Calculated properties

Formula	Symmetry	System	Functional	Remark	Result	observed
GdSc15O24	R-3, no. 148	-	DFT-r2SCAN	-	K_0 180 GPa	-
Li2Be7Nb2O11	P3m1, no. 156	-	DFT-r2SCAN	-	net spin moment 0.00 μB/atom	-
VRu3Ir2	P-62m, no. 189	-	DFT-r2SCAN	-	spin polarization P of the electric current (P < 0 for minority spin) 0.00 %; minimum plasma frequency over all directions 4.76 eV; maximum plasma frequency over all directions 4.98 eV; resistivity scaling figure of merit ρ_0 × λ 10.8 10⁻¹⁶ Ω m²; ρ_0λ along the optimal transport axis 10.3 10⁻¹⁶ Ω m²; (ρλ)_max (worst axis) 11.7 10⁻¹⁶ Ω m²	-
Hg9Te	R3m, no. 160	-	a learned potential, on slabs that it relaxed and DFT didn't	-	Wulff-averaged surface energy from slabs optimized by a machine learning interatomic potential without DFT relaxation 0.39 J m⁻²; Wulff area fraction of the main facet family from slabs relaxed with a machine-learning potential but not with DFT 34 %; equilibrium morphology flatness from MLFF-optimised slabs without DFT re-optimisation 1.14; Wulff shape elongation (MLIP-relaxed slabs, no DFT relaxation) 1; Wulff particle sphericity Ψ (surface slabs relaxed by a machine-learning force field, not DFT) 0.94	-
ScVO4 (scandium orthovanadate)	Cmcm, no. 63	-	DFT-HSE06	-	computed VBM–CBM gap 4.63 eV	ScVO4 (I41/amd): optical gap 3.49 eV (77 K, lowest band of the luminescence excitation spectrum)
Ti7Al13	P4/mmm, no. 123	H interstitial defect	DFT-r2SCAN	-	E_b of one added H atom 0.95 eV; ΔV_rel(H_i) 0.2 Å³; difference in total cell magnetic moment (with minus without one interstitial H atom) 0.07 μ_B	-
Lu2MgS4 thiospinel	-	-	HSEsol	-	net spin moment 0.00 μB/atom	-
Tl2Ga4O9	P3c1	-	DFT-r2SCAN	-	mean atomic volume 10.9 Å³ per atom	-
Co3B (tricobalt boride)	Pnma, no. 62	(121) slab	DFT-r2SCAN	-	workfunction 4.76 eV	-
pyrochlore Mn2Sc2O7	-	-	DFT-r2SCAN	-	shear modulus μ 132 GPa; E 333 GPa	-
Mg13Cu15Be5(0001) surface	P3m1, no. 156	-	DFT-PBEsol	-	specific surface energy 0.87 J m⁻²	-
Li2HgSiO4	I-42m, no. 121	-	DD-RSH-CAM with spin-orbit coupling	-	computed VBM–CBM gap 4.19 eV	-
SnBi	R3m	-	r²SCAN+rVV10	-	shear modulus μ 15 GPa; E 38 GPa	-
TiFe2Co2Ni	P4/nmm	-	DFT-r2SCAN	-	density 7.68 g/cm³; signed distance to the hull of all other phases (positive above) 96 meV atom⁻¹; cohesive energy per atom 4.89 eV per atom; DOS at E_F 0.62 per eV per atom	-
Bi2ZrO4Se	P4/mmm, no. 123	neutral Bi-site vacancy	DFT-r2SCAN	unsure	change in total cell magnetization due to one vacancy 0.00 μ_B	-
Sn2Te3	R-3m, no. 166	-	DFT-r2SCAN	-	K_0 24 GPa	-
ZnGe2F6	Pmn21	-	r²SCAN+rVV10	-	E_f -2.34 eV per atom	-
YHfPd6	R-3m, no. 166	-	DFT-r2SCAN	-	K_0 163 GPa	-
KHfON	P4/nmm, no. 129	-	DFT-r2SCAN	-	density 5.99 g/cm³; signed distance to the hull of all other phases (positive above) -42 meV atom⁻¹; cohesive energy per atom 5.92 eV per atom	-
CoIr3	Pm-3m, no. 221	-	DFT-r2SCAN	-	shear modulus μ 185 GPa; E 465 GPa	-
ScNbBi2	Pmma, no. 51	-	r²SCAN+rVV10	-	density 8.92 g/cm³; cohesive energy per atom 4.28 eV per atom; DOS at E_F 0.38 per eV per atom	-
AlSi2S	R-3m, no. 166	-	DFT-HSE06	-	computed VBM–CBM gap 1.14 eV	-
Al2Cr4O9	P-3c1, no. 165	-	DFT-HSE06	-	computed minimum direct band gap 4.90 eV; signed distance to the hull of all other phases (positive above) 10 meV atom⁻¹	-
MgV2O6·2H2O	C2/m	-	r²SCAN+rVV10	-	K_0 57 GPa	-
BiTe (bismuth monotelluride)	R-3m, no. 166	-	DFT-r2SCAN	-	shear modulus μ 10 GPa; E 26 GPa	-
Pd3Te(110) surface	I-4, no. 82	-	DFT-r2SCAN	on (110), next to Pd	r2SCAN activation energy for CH4 dissociation from the gas phase 1.27 eV; r2SCAN activation energy for dissociation of adsorbed CH4 1.35 eV; CH4 dissociation TS energy (r2SCAN) 1.27 eV; CH4 dissociated-state energy with the fragments next to each other (r2SCAN meta-GGA) 1.06 eV	-
Cu9Al	Pbcm, no. 57	-	DFT-r2SCAN	-	E_f -0.02 eV per atom	-
Pb2TiO6	Pbcn, no. 60	-	DFT-HSE06	-	computed VBM–CBM gap 2.15 eV	-
SnF3	C2/c, no. 15	-	derived from HSE06, and from the study of self-trapping (r²SCAN, with the carrier's self-interaction removed), with any spin-orbit correction	-	computed bandgap with any SOC correction, minus the depth of the hole polaron level 1.86 eV	-
Ba2Nb7O6N4	I4/mmm	-	DFT-r2SCAN	-	density 6.75 g/cm³; signed distance to the hull of all other phases (positive above) 267 meV atom⁻¹; cohesive energy per atom 6.45 eV per atom; DOS at E_F 0.38 per eV per atom	-
Pb2AlPaO6	R3, no. 146	-	DFT-HSE06	-	computed minimum direct band gap 3.36 eV	-
HfZr2Ni2	C2/m, no. 12	-	DFT-r2SCAN	-	mean atomic volume 17.9 Å³ per atom	-